Calculated properties

* ordered NiGe$_{0.5}$Si$_{0.5}$ (Pmc2$_1$, #26), biaxially strained by -1% in the (010) plane: PET-MAD-S 1.6 (machine-learned potential) volume per atom 13 Å^3/atom
* Mn$_4$C$_2$AsCl (P$\bar{6}$m2, #187): DFT (PBEsol) volume per atom 11 Å^3/atom
* Nb3Mo3Co7 (R3m), -2% uniaxial strain along [0001]: MACE-MPA-0 (machine-learned potential) volume per atom 13 Å^3/atom
* ordered In$_{0.75}$Ga$_{0.25}$Te$_{0.375}$Se$_{0.625}$ (Pm, #6): PBE+D3(BJ) volume per atom 30 Å^3/atom
* Au$_4$InSb (R3, #146): PET-OMAD-S (machine-learned potential) volume per atom 20 Å^3/atom
* Ti$_2$PdNiSi$_4$ (Pm, #6): DFT (PBEsol) volume per atom 14 Å^3/atom
* Ba$_2$TiPbO$_6$ (P4/mmm, #123), at 7.5 GPa: DFT (r2SCAN) volume per atom 14 Å^3/atom
* ordered Ta$_{0.25}$Nb$_{0.75}$S$_2$ (P$\bar{6}$m2, #187): PBE+D3(BJ) volume per atom 19 Å^3/atom
* VTa$_2$NbS$_8$ (Pmmm, #47), biaxially strained by -3% in the (001) plane: DFT (PBEsol) volume per atom 18 Å^3/atom
* ordered In$_{0.875}$Al$_{0.125}$P$_{0.375}$Sb$_{0.625}$ (P3m1, #156), biaxially strained by +1.6% in the (0001) plane: vdW-DF2 volume per atom 36 Å^3/atom
* WIrO$_4$ (Cmmm, #65), uniaxial [010] strain of -2.4%: DFT (LDA) volume per atom 11 Å^3/atom
* boron carbide (B$_{13}$C$_2$), biaxially strained by -1.5% in the (10$\bar{1}$0) plane: MACE-MPA-0 (machine-learned potential) volume per atom 7 Å^3/atom
* Pt$_2$Al$_3$ (P$\bar{3}$m1, #164): MACE-MPA-0 (machine-learned potential) volume per atom 16 Å^3/atom
* CsLuSeTe (Pmm2, #25): PET-MAD-S 1.6 (machine-learned potential) volume per atom 46 Å^3/atom
* CoNbO$_2$S$_2$ (Pm, #6), at 8 GPa: DFT (PBEsol) volume per atom 12 Å^3/atom
* Mg$_3$Cu$_3$Sb$_4$ (P$\bar{4}$3m, #215): DFT (LDA) volume per atom 24 Å^3/atom
* InGaO$_3$ (I4/mcm, #140), at 12 GPa: DFT (PBE) volume per atom 10 Å^3/atom [experiment: InGaO3 (P63/mmc) at ambient pressure: volume = 11.42 Å³/atom (diffraction)]
* Al$_2$InN$_3$ (I4/mmm, #139): DFT (LDA) volume per atom 10 Å^3/atom
* TiWCO (R3m, #160): DFT (PBEsol) volume per atom 10 Å^3/atom
* 3C-barium ruthenium trioxide, at 8 GPa: PET-OMat-S (machine-learned potential) volume per atom 13 Å^3/atom [experiment: BaRuO3 (R-3m) at ambient pressure: volume = 13.78 Å³/atom (diffraction)]
* iron distannide (Fmmm, #69), uniaxial [001] strain of -1%: DFT (PBE) volume per atom 19 Å^3/atom [experiment: unstrained FeSn2 (I4/mcm): volume = 18.97 Å³/atom (diffraction)]
* In$_2$GaP$_3$ (P3m1, #156): PET-OMat-S (machine-learned potential) volume per atom 25 Å^3/atom
* In$_2$CO (P4/mmm, #123), biaxially strained by -2% in the (001) plane: DFT (PBE) volume per atom 13 Å^3/atom
* LiPb$_2$O$_6$I (Fm$\bar{3}$m, #225): PET-MAD-S 1.6 (machine-learned potential) volume per atom 13 Å^3/atom